Computed values

| crystal | symmetry | case | method | result | lab value |
|---|---|---|---|---|---|
| Ag2AuSb4 | C2/m, No. 12 | +0.5% isotropic strain within the (001) plane | PBEsol | density of states within about 0.2 eV of the Fermi level 0.471 states/eV per atom; energy relative to the unstrained cell 0.215 meV/atom; mean in-plane stress, positive in tension 0.412 GPa | - |
| LiBa4Bi3O12 | Im-3m, No. 229 | +1% axial strain in the [111] direction | PBEsol | energy relative to the unstrained cell 0.596 meV/atom; uniaxial stress, positive in tension 1.334 GPa | - |
| orthorhombic SiS2 | Ibam | -3% biaxial strain in the (010) plane | HSE06+D3 | lattice constant a 5.396 Å; lattice constant b 10.39 Å; lattice constant c 5.368 Å; density 2.034 g/cm³; mean distance to the nearest neighbour 2.115 Å; shortest distance from Si to its first shell of neighbours 2.115 Å | SiS2 (Ibam): a = 5.564 Å (structure determination, on the paper's own axes); unstrained SiS2 (orthorhombic, Ibam): density = 2.04 g/cm³ |
| Li8Cu | I4/mmm | - | LDA | density of states within about 0.2 eV of the Fermi level 0.472 states/eV per atom | - |